Q: What does SCAN give for Co2NbSi2 (space group I4/mmm, tetragonal) ((100) in-plane biaxial strain of +1.6%)?
A: The DOS near EF (about ±0.2 eV) is 0.447 states/eV per atom.

Task: estimate the SevenNet-l3i5 (machine-learned potential) result for NaHSeO4 (space group I-4) (remark: without LO-TO splitting).
Answer: top zone-centre optical mode 801 1/cm

In the lab, La2Se3 (cubic, I-43d) shows a formation enthalpy of -933 kJ/mol, or -1.934 eV/atom (298 K).
Q: What does r²SCAN+SOC give for La2Se3 (space group Pnma, orthorhombic)?
A: The ΔHf is -2.35 eV atom⁻¹.

Task: estimate the MACE-MPA-0 (machine-learned potential) result for Ni2Al2Ge (space group P-3m1, trigonal).
Answer: cell volume per atom 13.8 Å³/atom

Task: estimate the rVV10 result for Sn2Sb2Te5 (space group P-3m1, trigonal) (remark: without LO-TO splitting).
Answer: top zone-centre optical mode 148 1/cm

Task: estimate the GW (G0W0 from PBEsol) result for MgHg2Se3 (space group Cmc21).
Answer: theoretical band gap 0.73 eV

Task: estimate the LDA result for NbRuNiAl (space group I-4m2, tetragonal) (at p = 2 GPa).
Answer: cell volume per atom 13.4 Å³/atom

Q: What does PBEsol give for AlGa2PO7 (space group Cm)?
A: The average electronic part of the relative permittivity is 3.294 and the static refractive index n(0) averaged over directions is 1.815.

Task: estimate the vdW-DF3-opt2 result for Zr2Nb2CO3 (space group Cmmm, orthorhombic).
Answer: DOS near EF (about ±0.2 eV) 0.397 states/eV per atom

Experimentally, KCl (Fm-3m) has a volume of 31.15 Å³/atom (diffraction).
Q: What does PBEsol give for KCl?
A: The cell volume per atom is 30.4 Å³/atom.

Task: estimate the HSE06 result for Y6In3PN2 (space group C2/m, monoclinic) (using the Sc6In3PN2 cell parameters).
Answer: DOS near EF (about ±0.4 eV) 0.325 states/eV per atom

Task: estimate the vdW-DF result for HfSe (space group P-6m2, hexagonal).
Answer: DOS near EF (about ±0.2 eV) 0.079 states/eV per atom